[DFT-PBEsol] CaLa3 (P-6m2) (remark: doubtful): average Fermi velocity = 1.963 10⁵ m/s
[DD-RSH-CAM] CsMgBeI5 (#1): calculated Eg = 6.21 eV
[SevenNet-0 (machine-learned potential)] Na2CdPbO4 (#121): G_VRH = 13.32 GPa, polycrystalline Young's modulus (Hill) = 36.74 GPa, C11 = 61.75 GPa, C12 = 54.28 GPa, C13 = 41.90 GPa, C33 = 59.60 GPa
[r²SCAN+SOC] RhTeS2 (C2/m), +1.6% biaxial strain in the (001) plane: atomic volume = 21.8 Å³ per atom
[MS0] Zr3MoS4Se2Te2 (#1): magnetic moment = 0.17 μ_B/atom
[r²SCAN+rVV10] CdIn2SiAsP3 (#8): ΔHf = -0.30 eV/atom
[DFT-PBEsol] MgAu2SnTe4 (I-4) (remark: doubtful: two programs disagree under PBEsol): atomic volume = 32.2 Å³ per atom
[DFT-PBEsol] AlBN2 (#160), +0.75% shear deformation between [1-100] and [0001]: calculated Eg = 2.76 eV
[r²SCAN+rVV10+SOC] Nb5Sn (P2/m): density of states within about 0.4 eV of the Fermi energy = 0.794 states/eV per atom
[DFT (r2SCAN)] Cs2H2FCl3 (#42): calculated smallest valence-to-conduction band gap at the same k-point = 5.486 eV
[rVV10] Sb4Se4TeS (P2/m), -1.5% biaxial strain in the (001) plane: energy difference ΔE with respect to the unstrained lattice = 3.258 meV atom⁻¹, mean in-plane stress (negative in compression) = -1.232 GPa
[DFT-PBEsol] CaAl2Si2-type BaCd2As2, at 0.5 GPa: lowest ω_opt(Γ) (< 0 if imaginary) = 55.56 cm^-1, Tr(κL)/3 at room temperature = 3.791 W/m-K, lattice thermal conductivity perpendicular to the c axis at room temperature = 4.247 W/m-K, c-axis phonon thermal conductivity κph at room temperature = 2.878 W/m-K, orientation-averaged phonon thermal conductivity at room temperature for isotopically pure material = 3.829 W/m-K [experimental value: BaCd2As2 (P-3m1) at ambient pressure: thermal conductivity = 2.83 W/(m K) (polycrystal, 295 K, laser flash), thermal conductivity = 2.8 W/(m K) (polycrystal, 300 K, less the electrons' part)]
[PET-MAD-S 1.6 (machine-learned potential)] ordered K0.75Rb0.25F2 (#71): highest Gamma-point phonon wavenumber of the calculated cell = 459.0 cm^-1
[DFT-PBEsol] Rb2SeBr4 (#139), +2% biaxial strain parallel to (110): low-frequency dielectric constant = 7.2
[rev-vdW-DF2] CaAuSi (#187): ΔHf = -0.69 eV/atom
[DFT (r2SCAN)] Co2Fe3 (C2/m), +2.4% biaxial strain in the (001) plane (remark: without LO-TO splitting): maximum zone-center phonon frequency (no LO-TO splitting) = 273 cm^-1